Computed values

[PBEsol] orthorhombic LaSO (#64): average volume per atom = 19 Å^3/atom; vs expt.: volume 19.43 Å³/atom (diffraction)
[PET-OMAD-S (machine-learned potential)] orthorhombic Zr-Sn compound ZrSn2 (#70): average volume per atom = 22 Å^3/atom
[PET-MAD-S 1.6 (machine-learned potential)] Ba2YInSe5 (Cmc21): average volume per atom = 30 Å^3/atom; vs expt.: volume 29.37 Å³/atom (153 K, diffraction)
[PBEsol] monoclinic magnesium metastannate (MgSnO3) (#12): average volume per atom = 12 Å^3/atom
[r²SCAN] rutile MgF2 (P42/mnm): average volume per atom = 11 Å^3/atom; vs expt.: volume 10.87 Å³/atom (diffraction)
[rev-vdW-DF2] trigonal Si3H (#164): average volume per atom = 18 Å^3/atom
[PBEsol] trigonal gadolinium oxyselenide (Gd2O2Se) (#164): average volume per atom = 18 Å^3/atom; vs expt.: volume 17.81 Å³/atom (diffraction)
[PET-MAD-S 1.6 (machine-learned potential)] monoclinic InAl3P2Sb2 (#8): average volume per atom = 26 Å^3/atom
[PBEsol] cubic PrSrBaSbO6 (#216): average volume per atom = 15 Å^3/atom
[PBEsol] orthorhombic Ge2N2O (#36): average volume per atom = 14 Å^3/atom; vs expt.: volume 13.68 Å³/atom (diffraction)
[PBE+D3(BJ)] monoclinic ordered SnS1.5Se0.5 (#8): average volume per atom = 23 Å^3/atom
[PBEsol] rhombohedral cadmium chromium telluride (CdCrTe2) (#160): average volume per atom = 31 Å^3/atom
[rVV10] monoclinic Ga2AsI (#8): average volume per atom = 30 Å^3/atom
[PET-MAD-S 1.6+D3(BJ) (machine-learned potential)] monoclinic ordered MoSe1.25S0.75 (#8): average volume per atom = 20 Å^3/atom
[LDA] monoclinic GaInCd3GeO8 (#8): average volume per atom = 12 Å^3/atom
[PBE] monoclinic Ga6In2P6AsSb (#8): average volume per atom = 24 Å^3/atom
[EAM (force field)] Zr2PtCu (P4/mmm): average volume per atom = 18 Å^3/atom
[SevenNet-0 (machine-learned potential)] tetragonal hafnium oxide: average volume per atom = 11 Å^3/atom; vs expt.: HfO2 (P21/c): volume 11.53 Å³/atom (diffraction)
[MEAM (force field)] L11 PtCu (R-3m): average volume per atom = 14 Å^3/atom
[LDA] cubic cadmium telluride (#216): average volume per atom = 33 Å^3/atom; vs expt.: volume 34.01 Å³/atom (diffraction)
[PET-OMAD-S (machine-learned potential)] WVSi4 (P-1): average volume per atom = 13 Å^3/atom
[PBE] PdSi (P4/nmm): average volume per atom = 15 Å^3/atom; vs expt.: PdSi (Pnma): volume 14.65 Å³/atom (diffraction)
[PBEsol] rhombohedral gallium scandium oxide (GaScO3) (#155): average volume per atom = 11 Å^3/atom
[r²SCAN] orthorhombic Fe-Ni compound Fe4Ni (#69): average volume per atom = 12 Å^3/atom